tetragonal Mo2SrO4 (space group I41/amd) by HSE06 → cell volume per atom 13.1 Å³/atom
hexagonal molybdenum trioxide (MoO3) (space group P63), biaxial ε_∥ = +1.2%, (10-10) plane by PET-OMat-S (machine-learned potential) → cell volume per atom 12.8 Å³/atom [measured: unstrained MoO3 (Pnma): volume = 12.68 Å³/atom (293 K, diffraction)]
tetragonal CoMoTiHf (space group P4mm) by GGA-PBEsol → cell volume per atom 15.2 Å³/atom
Ca4TeO3 (space group Pm-3m) by r²SCAN → cell volume per atom 19.8 Å³/atom